How well do first-principles methods describe C4H7N8NaO3 (P-1)?

Volume
- calculated, r2SCAN+rVV10: 9.38 Å³/atom
- experiment: 10.25 Å³/atom (298 K, diffraction)